PBE+D3(BJ) predicts that W₃NbSe₄Te₄ [Pm, no. 6] has a formation energy of -0.4 eV per atom.
PBE+D3(BJ) predicts that NbPtTe4 [P2/m] has a lowest optical phonon at the zone centre (negative if imaginary) of -72.51 cm⁻¹.
rev-vdW-DF2 gives Pb3Ge7 [R3m] a calculated band gap of 0.0 eV.
DFT (PBEsol) predicts that NbMnO₄ [Cmmm, no. 65] (at 15 GPa) has a volume of 10 Å³ per atom.
MACE-MPA-0 (machine-learned potential) predicts that 24R-SiC [R3m] (+1% biaxial strain in the (0001) plane) has a volume of 11 Å³ per atom. Experiment gives unstrained SiC (24-layer polytype, R3m) a volume of 10.37 Å³/atom (diffraction).
DFT-LDA gives KTi2CP [P4mm] (-2.25% biaxial strain in the (110) plane) an energy relative to the unstrained cell of 8.530 meV/atom and a mean in-plane stress, positive in tension of -2.985 GPa.
PET-OMat-S+D3(BJ) (machine-learned potential) predicts that VTi₂ZrO₈ [Cm, no. 8] (remark: without LO-TO splitting) has a highest zone-center phonon of 848 cm⁻¹.
HSE06 hybrid DFT gives a free-standing 2D crystal of Ge₄S₅Se₃ (on the lattice of Sn4S5Se3) (remark: doubtful) an electron affinity of 5.8 eV.
DFT (PBE) predicts that Pt₆CoFe [P4mm, no. 99] (remark: doubtful: it includes the strain energy of another functional's geometry) has a formation energy of -0.1 eV per atom.
PET-OMat-S (machine-learned potential) gives IrCo₃Si₄ [R3, no. 146] (remark: without LO-TO splitting) a highest zone-center phonon of 430 cm⁻¹.
PBE+U gives AlCrCd₄O₇ [P6₃/mmc, no. 194] a volume of 14 Å³ per atom.
DFT-LDA gives PtTe2 [P-3m1] a density of states within about 0.2 eV of the Fermi level of 0.421 states/eV per atom and a mean Fermi velocity of 5.947 10⁵ m/s.
PBE+D3(BJ) gives ReWS₂Se₂ [Pm, no. 6] a formation energy of -0.5 eV per atom.
DFT (PBEsol) predicts that NiHfSi₄ [P2/c, no. 13] (on the lattice of TiNiSi4) has a mean distance to the nearest neighbour of 2.406 Å and a mean distance from the Hf site to its 10 nearest neighbours of 2.649 Å.
DFT (PBE) predicts that ScYSb₄ [Amm2, no. 38] (-2.4% biaxial strain in the (100) plane) has a longest distance from Sc to its first shell of neighbours of 3.237 Å.
DFT (PBE) predicts that L12 Al₃Lu (+2% biaxial strain in the (001) plane, other dimensions held) has a lowest optical phonon at the zone centre (negative if imaginary) of 158.1 cm⁻¹.
DFT (PBEsol) gives PtCu [P-6m2, no. 187] (on the lattice of NiPt) (remark: doubtful) a density of states within about 0.2 eV of the Fermi level of 0.414 states/eV per atom.
DFT (PBE) predicts that GaAlInP₃ [Cm, no. 8] has a volume of 23 Å³ per atom.
GFN1-xTB (tight binding) gives Bi3SbTe6 [Cm] (+2% biaxial strain in the (100) plane) a volume of 31 Å³ per atom.
r2SCAN meta-GGA gives ZrSiO₄ [Cmmm, no. 65] (at 6 GPa) a hole mass (harmonic mean over directions) of 1.658 m_e.
Stillinger-Weber (force field) gives Cd₂SeTe [R3m, no. 160] (-2% biaxial strain in the (0001) plane) an energy relative to the unstrained cell of 7.252 meV/atom and a mean in-plane stress, positive in tension of -1.900 GPa.
DFT (PBEsol) predicts that ferroelectric LiNbO3 [R3c] has a lattice constant a of 5.133 Å, a lattice constant c of 13.81 Å, a density of 4.674 g/cm³, a mean distance to the nearest neighbour of 1.917 Å and a shortest distance from Nb to another atom of 1.884 Å. Experiment gives LiNbO3 (R3c) a = 5.15, c = 13.863 Å (ferroelectric, single crystal, 298 K) and a density of 4.7 g/cm³ (single crystal, Li-deficient).
r2SCAN meta-GGA predicts that AlInO₃ [Pm-3m, no. 221] (at 6 GPa) has a density of states within about 0.2 eV of the Fermi level of 0.167 states/eV per atom.
GW (G₀W₀@PBE) predicts that cubic ZrBaO₃ [Pm-3m, no. 221] has a calculated band gap of 4.6 eV. Experimentally, it has a band gap of 5.3 eV (cubic perovskite).
r²SCAN0 predicts that GaInSb₂ [F-43m, no. 216] (remark: doubtful: it includes the strain energy of another functional's geometry) has an energy relative to the P-4m2 order of 9.896 meV/atom.
r2SCAN meta-GGA gives TaAlO₄ [Cmc2₁, no. 36] (+1.5% biaxial strain in the (001) plane, other dimensions held) (remark: doubtful) an electron effective mass of 2.09 electron masses.
EAM (force field) gives B11 CuTi (at 12 GPa) a volume of 14 Å³ per atom. Experiment gives CuTi (P4/nmm) at ambient pressure a volume of 14.22 Å³/atom (diffraction).
DFT (PBE) gives Co2CuAl2 [R-3m] (-3.6% biaxial strain in the (0001) plane, other dimensions held) (remark: doubtful) a shortest distance from Co to its first shell of neighbours of 2.426 Å.
DFT (PBEsol) predicts that L12 NiAu₃ has a bulk modulus of 184 GPa.
MACE-MPA-0 (machine-learned potential) gives Ti₂SnCaO₆ [P4/mmm, no. 123] a bulk modulus of 184 GPa.
PET-OMat-S (machine-learned potential) predicts that ZrMo3N4 [P-3m1] (at 9 GPa) has a volume of 10 Å³ per atom.
r2SCAN meta-GGA gives W2Ga3 [P4/m] a volume of 15 Å³ per atom.